DFT results

DFT-HSE06 predicts that Al4 O9 V2 (P-3c1) has a calculated least direct gap of 2.62 eV.
r²SCAN with independent particles and HSE06's gap, where absorption reaches 1 per μm gives Ga2Al4O9 (P-3c1) (remark: by direct transitions alone, 0.09 eV above the indirect gap) a photon energy at which absorption reaches 1 per μm of 6.76 eV.
DFT-HSE06 gives pseudowollastonite-type SrGeO$_{3}$ a calculated band gap of 5.29 eV. As measured, SrGeO3 (C2/c) has a band gap of 5.2 eV (optical transmission).
DFT-r2SCAN gives Rb2Sc4O7 (P-31m) an electronic permittivity by r2SCAN of 3.70.
Slack's formula on r²SCAN's elastic constants predicts that wurtzite-derived Zn$_{2}$PN$_{3}$ has a lattice thermal conductivity at 300 K by Slack's formula of 17.3 W/(m K).
isotropic Eliashberg theory in PBEsol gives Al5 Sc1 Ti2 (P4/mmm) a superconducting temperature by isotropic Eliashberg theory of 0.0 K.
Meep, on r²SCAN predicts that FeB4 (Pnnm) has a wire-grid extinction ratio at 365 nm of 29.2 dB and a wire-grid transmittance at 365 nm of 65 %.
DFT-r2SCAN predicts that a V-phase Sc$_{2}$AlSi$_{2}$(110) slab has a surface energy of 1.46 J/m2.